LaMnO3 [R-3c] by WC => net moment 0.8 μB/atom
C15 Mg<sub>2</sub>La [Fd-3m] by DFT (PBE) => volume 28 Å³/atom; vs experimental value: volume 28.14 Å³/atom (diffraction)
InN [F-43m] by DFT (PBE) => shear modulus (Hill average) 51.32 GPa, Young's modulus (Hill average) 134.7 GPa, energy relative to the wurtzite structure 9.95 meV/atom, Poisson's ratio (Hill average) 0.313, Vickers hardness (empirical estimate) 7.749 GPa, longitudinal speed of sound in a polycrystal 5.361 km/s; vs experimental value: InN (P63mc): Vickers hardness 11.2 GPa
vacancy-ordered double perovskite cesium hexachlorostannate [Fm-3m], (001)-plane biaxial strain: -1.2% by DFT (PBEsol) => energy relative to the unstrained cell 0.511 meV/atom, mean in-plane stress, positive in tension -0.230 GPa
ordered Ta<sub>0.5</sub>Nb<sub>0.5</sub>P [Imm2] by DFT (PBE) => energy of formation -1.0 eV/atom
TaP (tantalum phosphide) [P-6m2], lattice parameters set to MoP values by DFT (PBEsol) => density of states within about 0.2 eV of the Fermi level 0.151 states/eV per atom, mean Fermi velocity 4.742 10⁵ m/s
InBi (indium bismuthide) [Pmmn] by PBE+D4 => bulk modulus 48 GPa
AlSb (aluminum antimonide) [Pmmn], (100)-plane biaxial strain: +1.6% by DFT (PBEsol) => lowest optical phonon at the zone centre (negative if imaginary) 27.12 cm⁻¹